Calculated properties

hybrid DFT (HSE06) gives a neutral antimony self-interstitial in orthorhombic Al<sub>3</sub>GaAsSb<sub>3</sub> in Amm2, no. 38 (supercell of 32 atoms) a calculated widest band gap in the vicinity of the Fermi level of 0.540 eV and a calculated energy separation between the highest filled and lowest empty states of 0.000 eV.
r2SCAN+D3(BJ) predicts that a neutral chlorine self-interstitial in monoclinic BeRbCl<sub>3</sub> in C2/m, no. 12 (supercell of 30 atoms) has a calculated widest band gap in the vicinity of the Fermi level of 4.694 eV and a calculated energy separation between the highest filled and lowest empty states of 1.228 eV.
hybrid DFT (HSE06) gives a tungsten atom occupying an indium lattice site in GaInO<sub>3</sub> II (1 of 8 replaced) (remark: doubtful: the moment doesn't fit the electron count, so bands are partly filled on this k-mesh) a calculated widest band gap in the vicinity of the Fermi level of 2.353 eV, a calculated energy separation between the highest filled and lowest empty states of 0.000 eV, a total spin magnetic moment of the cell of 2.5 μB and a maximum spin magnetic moment on a single atom of 1.997 μB. In the lab, undoped GaInO3 (β-Ga2O3 type, C2/m) shows a band gap of 3.3 eV (approximate).
rev-vdW-DF2 predicts that monoclinic lutetium orthotantalate in P2/c, no. 13 (remark: doubtful: the result may owe much to the strain of another method's geometry) has a calculated widest band gap in the vicinity of the Fermi level of 4.384 eV and a calculated energy separation between the highest filled and lowest empty states of 4.384 eV.
DFT (r2SCAN) gives Se substituting for O (next to 1 Nb) in InNbO4 in P2/c (1 in 16) a calculated widest band gap in the vicinity of the Fermi level of 2.735 eV and a calculated energy separation between the highest filled and lowest empty states of 2.735 eV.
r2SCAN+rVV10 gives rhombohedral Sb<sub>13</sub>PSe<sub>14</sub>Te<sub>7</sub> in R3, no. 146 a calculated widest band gap in the vicinity of the Fermi level of 0.385 eV and a calculated energy separation between the highest filled and lowest empty states of 0.385 eV.
evGW0@PBEsol gives a neutral K-on-Na antisite in KNaS in P4/nmm (24-atom cell) a calculated widest band gap in the vicinity of the Fermi level of 4.342 eV and a calculated energy separation between the highest filled and lowest empty states of 4.342 eV.
hybrid DFT (HSE06) predicts that W2STe3 in P-3m1 has a calculated widest band gap in the vicinity of the Fermi level of 0.452 eV and a calculated energy separation between the highest filled and lowest empty states of 0.452 eV.
HLE16 predicts that a neutral aluminum monovacancy (site 3 of 3) in monoclinic AlGaO<sub>3</sub> in Cm, no. 8 (supercell of 30 atoms) has a calculated widest band gap in the vicinity of the Fermi level of 3.175 eV and a calculated energy separation between the highest filled and lowest empty states of 0.219 eV. In experiments on AlGaO3 (alloy, R-3c), the band gap is 6.45 eV (film, XPS energy-loss onset).
DFT (PBEsol) gives a neutral oxygen self-interstitial in orthorhombic BiSeO<sub>3</sub>Cl in P2<sub>1</sub>2<sub>1</sub>2<sub>1</sub>, no. 19 (supercell of 24 atoms) a calculated widest band gap in the vicinity of the Fermi level of 2.770 eV and a calculated energy separation between the highest filled and lowest empty states of 2.770 eV.
HSE12 predicts that rhombohedral GaIn<sub>2</sub>As<sub>3</sub> in R3, no. 146 has a calculated widest band gap in the vicinity of the Fermi level of 0.759 eV and a calculated energy separation between the highest filled and lowest empty states of 0.759 eV.
DFT (LDA) predicts that a bismuth atom occupying a magnesium lattice site (site 3 of 3) in monoclinic Cd<sub>3</sub>Mg<sub>3</sub>S<sub>5</sub>Se in Pm, no. 6 (1 of 6 replaced) (remark: doubtful: the moment doesn't fit the electron count, so bands are partly filled on this k-mesh) has a calculated widest band gap in the vicinity of the Fermi level of 1.201 eV and a calculated energy separation between the highest filled and lowest empty states of 0.000 eV.